DFT results

| crystal | space group | case | experimental value | theory | remark | result |
|---|---|---|---|---|---|---|
| Mg2Rh2Al | No. 127 | Rh_Al[0], 40-atom simulation cell, with respect to the elemental phases | - | DFT-r2SCAN | - | formation energy 2.41 eV |
| Pt3S4Te2 | C2/m | Sb substituting for Te, 1 in 6 | - | HSE06+D3(BJ) | - | theoretical HOMO-LUMO gap 0.000 eV |
| PdZn2F6 | No. 162 | Pd_i[0], supercell size: 27 atoms | - | DFT-r2SCAN | - | largest displacement magnitude among host-lattice atoms 2.203 Å |
| CdHg5Te6 | Pm | neutral Te vacancy (site 2 of 6), 24-atom cell | - | DFT-r2SCAN | - | largest displacement magnitude among host-lattice atoms 3.449 Å |
| Mg3Ta2TiOs6 | No. 65 | - | - | DFT-r2SCAN | - | average distance between Ti and its 8 nearest neighbours 2.676 Å |
| Mg6IrPd2 | No. 164 | - | - | SevenNet-l3i5 (machine-learned potential) | - | formation enthalpy -0.40 eV per atom |
| BaCrO4 | Cmcm | - | BaCrO4 (Pnma): band gap 2.63 eV (powder, UV-visible diffuse reflectance) | DFT-r2SCAN | - | theoretical band-gap energy 2.73 eV |
| Co2NiAl3 | P4/mmm | - | - | DFT-HSE06 | doubtful: it includes the strain energy of another functional's geometry | formation enthalpy -0.52 eV per atom |
| BeHgGeSe4 | I-4 | neutral Ge-on-Be antisite, 35-atom cell, from the pure elements | - | DFT-PBEsol | - | formation energy 1.91 eV |
| Cs3KAu2P2 | No. 6 | F_i[0], supercell size: 32 atoms | - | r²SCAN+D4 | - | total spin moment per cell 0.997 Bohr magnetons; highest spin magnetic moment among all atomic sites 0.232 Bohr magnetons |
| Sr4SnO6 | No. 167 | - | - | DFT (LDA) | - | volume per atom 14.7 Å3/atom |
| RbK4F5 | No. 12 | (100) facet, 11.0 Å thick film | - | DFT (LDA) | - | conduction band minimum below the vacuum level 1.66 eV |
| Rb2Ga2Se3S | No. 1 | - | - | DD-PBE0 | - | theoretical band-gap energy 4.08 eV |
| IrRh2Pt | No. 166 | (11-20) facet, 6.8 Å thick film | - | HSE12s | - | theoretical band-gap energy 0.00 eV |
| Au3Ag7Sn | No. 156 | V_Ag[0] (next to 7 Ag, 2 Au and 2 Sn), supercell size: 33 atoms | - | optB88-vdW | - | density of states N(E) averaged over approximately EF ± 0.4 eV 0.291 states/eV per atom |
| SnPb5S3Te3 | No. 8 | - | - | DFT-r2SCAN | - | median of the energy distribution of optical transitions 2.722 eV |
| Y4In2O9 | No. 8 | - | - | DFT (LDA) | - | theoretical band-gap energy 2.12 eV |
| RbCrVCl6 | No. 149 | - | - | r²SCAN+rVV10 | - | highest spin magnetic moment among all atomic sites 2.966 Bohr magnetons |
| Y8SbTe4Se3 | No. 166 | Br_Te (site 1 of 2), on 1 of 8 sublattice sites | - | DFT-r2SCAN | - | unit-cell parameter a 8.458 Å; average distance from the dopant site to its 6 nearest neighbors 3.065 Å; volumetric strain based on volume per atom -0.733 % |
| Fe4Co3Ni9 | R-3m | - | - | EAM (force field) | - | GH 65.88 GPa; Hill-averaged Young's modulus 173.8 GPa; second-order elastic constant C11 282.4 GPa; second-order elastic constant C12 113.0 GPa; second-order elastic constant C13 85.49 GPa; second-order elastic constant C33 307.5 GPa |
| Mg3WRh4 | No. 139 | (100) facet, 6.5 Å thick film | - | WC | - | density of states N(E) averaged over approximately EF ± 0.2 eV 0.583 states/eV per atom |
| Sr5Tl3 | No. 69 | V_Tl[0] (10-fold site), Sr-rich limit, 32-atom supercell | - | PET-OMat-S (machine-learned potential) | - | formation energy 0.41 eV |
| LaScZn2 | No. 123 | Y_La, on 1 of 8 sublattice sites | - | r²SCAN+D3(BJ)-ATM | - | substitutional energy -0.07 eV |
| BaTa6O16 | Amm2 | Ru substituting for Ta (site 4 of 4), 8.33% Ru | - | BEEF-vdW | - | total spin moment per cell 3 Bohr magnetons; highest spin magnetic moment among all atomic sites 1.842 Bohr magnetons |